Calculated properties

1. Nb5Ge (space group Cmmm): BEEF-vdW formation enthalpy -0.14 eV atom⁻¹
2. YNiCuSi2 (space group I-4m2): r²SCAN formation enthalpy -0.75 eV atom⁻¹
3. Bi24NbSb7S48 (space group P1), nonmagnetic calculation: r²SCAN+rVV10 formation enthalpy -0.39 eV atom⁻¹
4. brownmillerite Ca2MnAlO5: r²SCAN formation enthalpy -2.98 eV atom⁻¹
5. MgGa2SnN4 (space group Pc): r²SCAN+rVV10 formation enthalpy -0.61 eV atom⁻¹
6. Sr5LaO6 (space group C2/m): r²SCAN formation enthalpy -2.96 eV atom⁻¹
7. BaSbF5 (space group Pbcm): r²SCAN+rVV10 formation enthalpy -3.31 eV atom⁻¹
8. Sc10Ge3Te3 (space group P-62m): r²SCAN+rVV10 formation enthalpy -0.95 eV atom⁻¹
9. Sr3Mg2O5 (space group Immm): r²SCAN formation enthalpy -2.73 eV atom⁻¹
10. CsP5 (space group Pmc21): r²SCAN+rVV10 formation enthalpy -0.33 eV atom⁻¹
11. Sc5Te8 (space group C2/m): r²SCAN formation enthalpy -1.36 eV atom⁻¹
12. Fe5Co4Ge (space group R-3m): r²SCAN formation enthalpy -0.18 eV atom⁻¹
13. NbAu (space group P4/nmm): r²SCAN formation enthalpy -0.12 eV atom⁻¹
14. PbMg24Ni7O32 (space group Pm-3m): r²SCAN+U formation enthalpy -2.55 eV atom⁻¹
15. ordered Hf0.2Zr0.8N (space group I4/m): r²SCAN formation enthalpy -1.93 eV atom⁻¹
16. Ba2Sr6Ag (space group Fm-3m): r²SCAN+rVV10 formation enthalpy -0.05 eV atom⁻¹
17. Pr2PtO4 (space group I4/mmm): r²SCAN formation enthalpy -2.69 eV atom⁻¹
18. MgNi3P2 (space group C2/m): PBEsol formation enthalpy -0.65 eV atom⁻¹
19. La2CuInS5 (space group Pnma): r²SCAN formation enthalpy -1.70 eV atom⁻¹
20. BaSi2 (barium disilicide) (space group P6/mmm): r²SCAN formation enthalpy -0.39 eV atom⁻¹; vs expt.: BaSi2 (Pnma): formation enthalpy = -140 kJ/mol (powder, Knudsen effusion vapour pressures)
21. alpha-silver metavanadate: r²SCAN formation enthalpy -1.86 eV atom⁻¹
22. ordered Sr0.5Ca0.5O2 (space group C2): r²SCAN formation enthalpy -2.12 eV atom⁻¹
23. Ti3Ag2 (space group I4/mmm): r²SCAN formation enthalpy -0.01 eV atom⁻¹
24. MnZnSb (space group P21/m): r²SCAN formation enthalpy -0.13 eV atom⁻¹